Task: estimate the HSE06@PBE result for PdSr2O3 [Immm].
Answer: calculated VBM–CBM gap 1.94 eV

Task: estimate the DFT (r2SCAN) result for ZrHfSr2O6 [Fm-3m].
Answer: average volume per atom 14.1 Å3/atom

Q: What does DFT-PBEsol give for Fe4Ba2P3Br3 [Amm2] (uniaxial strain ε = +3% along [100])?
A: The DOS within ~0.4 eV of E_F is 0.668 states/eV per atom, the spin polarization near E_F is -32.21 %, the maximum spin magnetic moment on a single atom is 2.468 μ_B, the strain-induced change in total energy is 3.543 meV/atom and the longitudinal stress in uniaxial tension (+) or compression (−) is 1.795 GPa.

Q: What does DFT-PBEsol give for Hf3ZrO8 [Amm2] (+3.38% shear strain between [010] and [100]) (remark: doubtful)?
A: The directionally averaged hole effective mass (harmonic mean) is 1.182 m0.

Task: estimate the DFT (LDA) result for Ge3C [P3m1].
Answer: average volume per atom 16.2 Å3/atom

Task: estimate the RPBE result for monoclinic KO3Cl (shear strain of +2.25% between the [100] and [010] directions).
Answer: lowest optical-branch frequency at the BZ center (negative for an imaginary mode) 33.72 cm^-1, orientationally averaged electronic relative permittivity ε_r,∞ 2.041 and long-wavelength refractive index n_∞ averaged over polarisation directions 1.429
In the lab, unstrained KO3Cl (monoclinic, P21/m) shows a refractive index of 1.409 (at 589 nm, lower of two listed indices).

Task: estimate the SevenNet-0 (machine-learned potential) result for WTiO5 [Pmc2_1].
Answer: lowest optical-branch frequency at the BZ center (negative for an imaginary mode) 36.34 cm^-1

Task: estimate the DFT (LDA) result for AlAuTe2 [P-3m1].
Answer: DOS within ~0.2 eV of E_F 0.351 states/eV per atom and Fermi-surface average of v_F 7.085 10⁵ m/s

Task: estimate the DFT (LDA) result for V2S5 [Cmmm] (under an applied pressure of 1 GPa).
Answer: DOS within ~0.2 eV of E_F 0.728 states/eV per atom and maximum spin magnetic moment on a single atom 0.000 μ_B

Q: What does DFT (r2SCAN) give for WVO5 [Pmn2_1] ((001) plane strained biaxially by -2.4%)?
A: The calculated VBM–CBM gap is 0.00 eV.

Task: estimate the optB86b-vdW result for NiRh [R-3m].
Answer: magnetic moment per atom 0.41 Bohr magnetons per atom

Q: What does DFT-PBE give for SnGe [F-43m] (at 6 GPa) (remark: without LO-TO splitting)?
A: The highest optical phonon frequency at Γ is 250 cm^-1.

Task: estimate the LAK result for Cu3Co [Cmmm].
Answer: magnetic moment per atom 0.45 Bohr magnetons per atom

Q: What does DFT-PBE give for BaCaMg2O4 [P4/mmm]?
A: The directionally averaged hole effective mass (harmonic mean) is 0.951 m0.

Q: What does DFT (r2SCAN) give for ordered CoGe0.125Si0.875 [Cm]?
A: The magnetic moment per atom is 0.23 Bohr magnetons per atom.

Q: What does PBEsol+SOC give for ordered NiAs0.5Sb0.5 [P-6m2] (under an applied pressure of 6 GPa)?
A: The DOS within ~0.2 eV of E_F is 0.478 states/eV per atom and the Fermi-surface average of v_F is 5.958 10⁵ m/s.

Task: estimate the PBE0 result for PbSnCa6O2 [Fm-3m].
Answer: calculated lowest direct band-gap energy E_dir 1.020 eV

Task: estimate the DFT-PBE result for In2ZnSe4 [I-4] (remark: without LO-TO splitting).
Answer: highest optical phonon frequency at Γ 201 cm^-1

Task: estimate the PBE+D3(BJ) result for SnVS3Se [P3m1] (uniaxial strain ε = -3.6% along [1-100]).
Answer: mean transverse strain ε_trans 1.098 %

Task: estimate the MACE-MPA-0 (machine-learned potential) result for CsLiTa2O6 [R3m] (remark: without LO-TO splitting).
Answer: highest optical phonon frequency at Γ 845 cm^-1

Q: What does DFT (r2SCAN) give for L12 NbZn3 [Pm-3m]?
A: The average volume per atom is 14.9 Å3/atom.
When it is measured, the volume is 15.22 Å³/atom (diffraction).

Task: estimate the DFT-PBE result for ZnCdSeTe [Ima2].
Answer: average volume per atom 29.6 Å3/atom

Task: estimate the DFT-PBEsol result for NbTaSc2Se6 [R3] ((0001) plane strained biaxially by +2%).
Answer: DOS within ~0.2 eV of E_F 0.555 states/eV per atom

Q: What does DFT (LDA) give for a two-dimensional (2D) nanosheet of GeSe (strained +3% along both in-plane axes) (remark: without LO-TO splitting)?
A: The highest optical phonon frequency at Γ is 246 cm^-1.

Q: What does DFT (LDA) give for ReMoS4 [P-6m2]?
A: The ΔH_f is -0.77 eV atom⁻¹.

Task: estimate the PBEsol+D3 result for Al2CS [P3m1] ((11-20) in-plane biaxial strain of -2.4%, no out-of-plane cell relaxation).
Answer: conduction-band effective mass 0.35 m0

Task: estimate the RPBE result for Al2NiRh [P4/mmm] ((001) plane strained biaxially by -2.4%).
Answer: average volume per atom 13.0 Å3/atom

Task: estimate the r2SCAN+D3(BJ) result for Mo2SSe2Te [Cm] (-1.2% uniaxial strain along [001]).
Answer: calculated lowest direct band-gap energy E_dir 0.839 eV

Task: estimate the LAK result for beta-tridymite SiO2.
Answer: calculated VBM–CBM gap 5.59 eV
When SiO2 (phase not stated) is measured, the band gap is 9.0 eV (300 K).

Q: What does DFT-PBE give for Cr4Hf9P [P6_3/mmc]?
A: The maximum spin magnetic moment on a single atom is 0.000 μ_B.

Q: What does SevenNet-0 (machine-learned potential) give for Be2Li2GeS [P4mm]?
A: The average volume per atom is 13.2 Å3/atom.

Task: estimate the EAM (force field) result for NiAg3 [P4/mmm] (-1% uniaxial strain along [110]) (remark: without LO-TO splitting).
Answer: highest optical phonon frequency at Γ 207 cm^-1